IrSe$_{2}$ (iridium diselenide) (Pa-3); TM; atomic volume 18.2 Å³ per atom [experimental value: IrSe2 (Pnma): volume 19.35 Å³/atom (diffraction)]
delta-tantalum nitride (Fm-3m), at 2.5 GPa; HSE; atomic volume 10.4 Å³ per atom [experimental value: TaN (P6/mmm) at ambient pressure: volume 11.31 Å³/atom (diffraction)]
Rb$_{2}$NbBr$_{6}$ (Fm-3m); r²SCAN; atomic volume 33.1 Å³ per atom
C$_{10}$H$_{4}$F$_{2}$O$_{2}$Te (Pnma); r2SCAN+D3(BJ); atomic volume 12.2 Å³ per atom
V$_{3}$AlN$_{2}$ (P6$_{3}$/mmc); HSE; atomic volume 10.4 Å³ per atom
Co$_{8}$Ru (I4/mmm); GGA-PBEsol; atomic volume 10.8 Å³ per atom
InGa$_{2}$AlP$_{2}$N$_{2}$ (P2), +1% uniaxial strain along [010]; PET-MAD-S 1.6 (machine-learned potential); atomic volume 16.4 Å³ per atom
V$_{3}$Co$_{2}$ (C2/c); r²SCAN; atomic volume 11.9 Å³ per atom
Nb$_{3}$CrAl$_{2}$B$_{2}$ (P3m1); HSE; atomic volume 14.1 Å³ per atom
AsSe$_{2}$ (C2); HSE06+D3; atomic volume 27.6 Å³ per atom
BaSiO$_{3}$ (barium metasilicate) (R-3m), +1.5% biaxial strain in the (0001) plane; r²SCAN; atomic volume 12.2 Å³ per atom
NbMo8 (I4/mmm), -1% biaxial strain in the (001) plane; r²SCAN; atomic volume 15.7 Å³ per atom
BaVO3 (Cmmm); HSE; atomic volume 11.9 Å³ per atom
NaLi$_{3}$PtO$_{4}$ (P1), Cm order with 38% unlike pairs; r²SCAN; atomic volume 11.4 Å³ per atom
NbNiSi (Pnma); GGA-PBEsol; atomic volume 13.2 Å³ per atom
Mg$_{2}$Ni$_{10}$As$_{3}$P (C2), -1.5% biaxial strain in the (010) plane; r²SCAN; atomic volume 12.8 Å³ per atom